Crystal & Symmetry & experiment & Functional & Shear modulus [GPa] & Young's modulus [GPa] \\
\hline
C15 LaAl$_{2}$ & - & - & DFT-r2SCAN & 48 & 118 \\
BiTa7O19 & P-6c2 & - & r²SCAN+rVV10 & 50 & 138 \\
Tb$_{3}$Al & Pm$\bar{3}$m & - & DFT-r2SCAN & 35 & 86 \\
Cu$_{2}$O & Pn$\bar{3}$m & shear modulus 10.3 GPa (single crystal, ultrasonic), Young's modulus 30.12 GPa (cuprite, 293 K) & DFT-r2SCAN & 8 & 22 \\